First-principles data

formula  symmetry  case  method  result  experimental value
Fe2GaNi inverse Heusler alloy  -  -  DFT (PBEsol)  magnetization M 1.19 μ_B/atom  saturation moment per atom = 1.222 μB (inverse Heusler, Hg2CuTi type, SQUID magnetometry)
half-Heusler MgPdSb  -  -  r2SCAN-L  mean atomic volume 21.0 A^3/atom  -
InNbO4  I-4m2  -  DD-r2SCANH  computed band-gap energy 3.95 eV  -
SiGe  P-6m2  -  DFT-LDA  mean atomic volume 20.9 A^3/atom  -
AlBInP3  Cm  -1.2% uniaxial strain parallel to [010]  PBEsol+D3  strain energy per atom 1.202 meV per atom; tension-positive uniaxial stress -1.769 GPa  -
Ca4Pt2FeNiN2  I4/mmm  -  DFT (PBEsol)  lowest optical phonon frequency at Γ (imaginary shown as negative) 33.79 cm⁻¹  -
LiS2Y  I4_1/amd  -  HSE06 hybrid DFT  mean atomic volume 20.5 A^3/atom  -
MgPb2SnSe4  C2/m  -  HISS+SOC  computed minimum direct band gap 0.715 eV  -